vdW-DF-cx predicts that orthorhombic CdCs₂Ge₃S₈ (#19) has a volume of 27.7 Å^3/atom. In the lab, CdCs2Ge3S8 (P212121) shows a volume of 28.32 Å³/atom (293 K, diffraction).
DFT-PBE predicts that CsBi3Se5 (Pnma) has a volume of 34.3 Å^3/atom. When it is measured, the volume is 32.86 Å³/atom (293 K, diffraction).
AM05 predicts that Tb3Fe5O12 (Ia-3d) has a volume of 11.6 Å^3/atom. Experimentally, it has a volume of 12.02 Å³/atom (diffraction).
revPBE+D3 gives BaIn2O4 (P21/c) a volume of 15.1 Å^3/atom. In the lab, it shows a volume of 14.68 Å³/atom (diffraction).
revPBE+D3 predicts that Sn2P2Se6 (P21/c) has a volume of 23.9 Å^3/atom. Measurements on it find a volume of 25.23 Å³/atom (diffraction).
B3LYP gives As2O5 (P212121) a volume of 12.6 Å^3/atom. When it is measured, the volume is 12.07 Å³/atom (diffraction).
revTPSS predicts that K2PdSe10 (Pbam) has a volume of 30.1 Å^3/atom.
PBE+D3 gives tetragonal I₄SeTl₆ (#128) a volume of 37.1 Å^3/atom. Measurements on it find a volume of 37.04 Å³/atom (diffraction).
revPBE gives filled skutterudite CeFe₄P₁₂ (#204) a volume of 14.1 Å^3/atom.
SCAN gives rock-salt NaBr (Fm-3m) a volume of 25.8 Å^3/atom. Measurements on NaBr (Fm-3m) find a volume of 26.64 Å³/atom (diffraction).
HSEsol predicts that pyrochlore La₂O₇Zr₂ has a volume of 13.9 Å^3/atom. In the lab, it shows a volume of 14.35 Å³/atom (diffraction).
OFR2 predicts that orthorhombic N₈Si₅Sr₂ (#31) has a volume of 12.2 Å^3/atom.
AFQMC predicts that InSb (on the r2SCAN+rVV10 structure) (remark: in a supercell of 8 atoms, carried to the infinite crystal by the RPA) has a volume of 33.8 Å^3/atom. In the lab, InSb (F-43m) shows a volume of 33.85 Å³/atom (diffraction).
optB86b-vdW predicts that FeNbSb half-Heusler has a volume of 17.3 Å^3/atom.
r²SCAN-L gives Zn3As2 (P42/nmc) a volume of 20.6 Å^3/atom. Experiment gives Zn3As2 (P42/nmc) a volume of 20.33 Å³/atom (diffraction).
PBE0 predicts that orthorhombic CuTe has a volume of 24.3 Å^3/atom. In experiments on CuTe (Pmmn), the volume is 22.45 Å³/atom (diffraction).